{"compound": "cubic ScCoNiSn", "space_group": "F-43m, No. 216", "system": "(1 1 0) slab", "method": "r2SCAN meta-GGA", "r2SCAN-calculated hydrogen adsorption energy ΔE_H [eV]": -1.01, "r2SCAN-calculated sulfur adsorption energy ΔE_S [eV]": -3.23, "r²SCAN adsorption energy difference ΔE_H* − ΔE_S* [eV]": 2.21}
{"compound": "rhombohedral GaAlAsP", "space_group": "R3m, No. 160", "system": "(11-26) slab", "method": "r2SCAN meta-GGA", "surface energy σ [J/m²]": 1.09}
{"compound": "trigonal AuGeTe", "space_group": "P-3m1, No. 164", "method": "r2SCAN+D4", "total magnetic moment per atom [Bohr magnetons per atom]": 0.00}
{"compound": "RbHf2N3", "space_group": "I4/mmm", "method": "r2SCAN meta-GGA", "shear modulus of elasticity [GPa]": 72, "modulus of elasticity [GPa]": 187}
{"compound": "tetragonal Sc2NiGa8", "space_group": "P4/mmm, No. 123", "system": "(1 0 0) slab, no spin", "method": "r2SCAN meta-GGA", "surface energy σ [J/m²]": 1.11}
{"compound": "AuBi", "space_group": "P63/mmc", "method": "r2SCAN+rVV10", "density [g cm⁻³]": 13.37, "ΔE vs. competing phases [meV/atom]": -1, "atomisation energy per atom [eV atom⁻¹]": 3.18, "DOS at EF [per eV per atom]": 0.41}
{"compound": "α-NbO2", "system": "(1 0 1) slab", "method": "r2SCAN meta-GGA", "remark": "perhaps lowered by a distortion", "surface energy σ [J/m²]": 1.29}
{"compound": "CrVO4-type VPO4", "system": "(1 1 2) slab", "method": "r2SCAN+U", "surface energy σ [J/m²]": 0.84}
{"compound": "tetragonal Ti2N", "space_group": "P4/mmm, No. 123", "method": "r2SCAN meta-GGA", "formation energy per atom [eV atom⁻¹]": -1.35, "measured": "Ti2N (P42/mnm): formation enthalpy = -397.4 kJ/mol (handbook value quoted as experimental)"}
{"compound": "h-YInO3", "system": "(11-20) slab", "method": "r2SCAN meta-GGA", "energy of adsorption Ead of H bound to an anion [eV]": -0.41}
{"compound": "B20 CoSi", "space_group": "P213, No. 198", "method": "r2SCAN+rVV10", "V/N [Å3/atom]": 10.5}
{"compound": "orthorhombic KO2", "space_group": "Immm, No. 71", "method": "r2SCAN meta-GGA", "V/N [Å3/atom]": 16.8, "measured": "KO2 (I4/mmm): volume = 18.16 Å³/atom (diffraction)"}